## Mg2VAs3 (space group Cmc21)
DFT (PBEsol) results
E_form: -0.16 eV/atom

## bixbyite Al₂O₃
r2SCAN meta-GGA results
wavenumber of the lowest-lying optical phonon at the Brillouin zone centre (negative if imaginary): 246.6 1/cm
mean electronic dielectric constant ε∞: 3.037
direction-averaged n(0): 1.743
birefringence n∥ − n⊥ relative to the optic axis: 0.000
lab value: Al2O3 (phase not stated): electronic permittivity = 3.1 (square of refractive index), refractive index = 1.77 (approximate); Al2O3 (sapphire, R-3c): size of the birefringence = 0.0081 (single crystal, at 600 nm)

## CoAl₃ (space group No. 63)
DFT (PBEsol) results
B0: 128 GPa

## NbAs (space group I41md), +3.6% shear strain between [100] and [001]
N12 results
remark: without LO-TO splitting
highest phonon wavenumber at q = 0 (without LO–TO splitting): 291 1/cm
lab value: NbAs (I41md): highest zone-centre phonon = 268 cm⁻¹ (at room temperature, by Raman spectroscopy, on a single crystal)